Crystal; Symmetry; System; Functional; Remark; Highest optical phonon frequency at Γ [1/cm]; observed
CaZn₂P₂; P-3m1; -; GGA-PBEsol; without LO-TO splitting; 298; -
cooperite (platinum(II) sulfide); -; under biaxial strain of -3% in the (001) plane; GGA-PBEsol; without LO-TO splitting; 480; -
rutile-type rhodium dioxide; -; -; GGA-PBEsol; without LO-TO splitting; 742; -
gallium tribromide (GaBr₃); R-3c; -; GGA-PBEsol; without LO-TO splitting; 201; -
rock-salt rubidium hydride; -; -; PET-OMAD-S (machine-learned potential); without LO-TO splitting; 405; -
TiTaW₂; P4/mmm; -; PET-OMAD-S (machine-learned potential); without LO-TO splitting; 269; -
rock-salt potassium fluoride; -; -; PET-OMAD-S (machine-learned potential); without LO-TO splitting; 175; highest zone-centre phonon 185.8 cm⁻¹
cesium hexachloroplumbate(IV) (Cs₂PbCl₆); Fm-3m; under biaxial strain of +1.2% in the (001) plane; GGA-PBEsol; without LO-TO splitting; 262; -
OsO2; P42/mnm; +1% biaxial strain in the (001) plane; GGA-PBEsol; without LO-TO splitting; 704; unstrained OsO2 (P42/mnm): highest zone-centre phonon 726 cm⁻¹ (single crystal, polarized Raman)
B2 YZn; Pm-3m; -3% uniaxial strain along [001]; GGA-PBEsol; without LO-TO splitting; 151; -
TaNbN2; P-6m2; -; GGA-PBEsol; without LO-TO splitting; 617; -
CdI2-type palladium ditelluride; -; -; PET-MAD-S 1.6 (machine-learned potential); without LO-TO splitting; 176; -